Simulation summary

Crystal  Symmetry  System  Method  Remark  Result  experiment
Hf2Bi  C2/m, #12  -  r2SCAN+rVV10  -  net spin moment 0.00 μB per atom  -
Ba7CaMn4Fe4O24  R3m, #160  -  r2SCAN  -  E_form -2.34 eV per atom  -
TbPt2CuGa2(110) surface  Cmmm, #65  -  r2SCAN  -  E_surf 1.29 J m-2  -
copper germanium telluride (Cu2GeTe3)  Imm2, #44  -  LDA  -  E_form -0.04 eV per atom  Cu2GeTe3 (phase not stated): formation enthalpy = -92 kJ/mol (298 K, EMF)
Ru2BeGe  Fm-3m, #225  -  r2SCAN  -  theoretical E_gap 0.00 eV  -
K2GeSe3(101) surface  P-1, #2  -  the study of adsorption in HSE06+D4 (starting from r2SCAN's structures)  -  HSE06+D4 adsorption energy of carbon 5.00 eV  -
rock salt scandium monoselenide  -  -  PBEsol  -  E_surf for the lowest-energy termination of the most easily formed face 0.44 J m-2; work function ϕ of the energetically favoured termination of the easiest-to-form crystal face 3.19 eV  -
InVCl3  R-3, #148  -  HSE06  -  theoretical E_gap 2.69 eV  -
Hf2CoIn  C2/m, #12  -  r2SCAN+rVV10  -  net spin moment 0.00 μB per atom  -
Y8MgNi3F32  C2/m, #12  -  r2SCAN+U  -  modulus of rigidity (G) 41 GPa; Young modulus 108 GPa  -
HgCd2Te3  Cc, #9  F interstitial (F(i))  the study of a defect (r2SCAN+rVV10, against HSE06's band edges)  -  defect formation energy at mid-gap under the most favorable growth conditions 0.81 eV; formation energy of the interstitial with the Fermi level at midgap, referenced to the pure element -2.47 eV  -
W2AlSi3  P4mm  (001) surface  the study of adsorption in HSE06+D4 (starting from r2SCAN's structures)  -  HSE06+D4 adsorption energy of oxygen -1.26 eV  -
CaPbO2  Pmmn, #59  -  r2SCAN+rVV10  -  net spin moment 0.00 μB per atom  -
Y5UN6  C2/m  -  PBEsol  -  net spin moment 0.00 μB per atom  -
Ra2IrO5  Pnma, #62  -  HSE06  -  theoretical E_gap 1.88 eV  -
Pr2Zr3O8Cl2  Pbcn, #60  -  HSE06  4f levels left out  theoretical E_gap 5.86 eV  -
LiPH2S2  C2/m  -  r2SCAN+D4  -  bulk modulus 13 GPa  -
InTaSe2  P-6m2  -  PBEsol  -  average volume per atom 23.0 Å3/atom  -
MnCrF5  C2/c, #15  -  r2SCAN+U  -  theoretical E_gap 2.41 eV  -
hexagonal zirconium(II) oxide  -  -  r2SCAN+rVV10  -  bulk modulus 215 GPa  -
X2-yttrium monosilicate  C2/c, #15  Ag interstitial (Ag(i))  the study of a defect (r2SCAN, against HSE06's band edges)  -  defect formation energy at mid-gap under the most favorable growth conditions 2.85 eV; silver interstitial defect formation energy relative to the pure element, with the Fermi level at midgap 2.85 eV  -
Bi4As2S3  R-3m  -  r2SCAN+rVV10  -  E_form -0.21 eV per atom  -
LaSc15Mo8O48  Fmm2, #42  -  r2SCANh  -  E_form -3.04 eV per atom  -
Ce2Co12P7(10-10) surface  P-6, #174  -  r2SCAN  -  E_surf 1.74 J m-2  -
Ca2BiVO6  Cmc21, #36  -  r2SCAN+rVV10  -  net spin moment 0.00 μB per atom  -
Mg3ZnS4  Pm-3m, #221  -  a hybrid's calculation of manganese's light (HSE06 ΔSCF on r2SCAN+U's structure, scaled to measurement)  -  Mn²⁺ emission energy 1.473 eV  -
CaAl2C2  P-3m1, #164  -  r2SCAN  -  average volume per atom 13.0 Å3/atom  -
Cd2Al2S5  R3m, #160  -  r2SCAN+rVV10  -  mass per unit volume 3.84 g/cc; ΔE vs. competing phases 158 meV atom⁻¹; cohesive energy Ec 3.75 eV per atom  -
YPd3Ga2(10-13) surface  P63/mmc, #194  -  r2SCAN  -  E_surf 1.38 J m-2  -
Hg2ZnTe3  Cc  -  r2SCAN  -  net spin moment 0.00 μB per atom  -
NaGeSiN3  Cm, #8  -  the study of doping limits (r2SCAN, against HSE06's band edges)  -  n-type doping limit (E_CBM − EF) 0.81 eV; p-type doping limit above the VBM 0.58 eV  -
SrAl2S4  Cccm  -  r2SCAN+U, at the ground state's structure  -  Ce(III) 5d level depth below EC (est.) 1.86 eV  -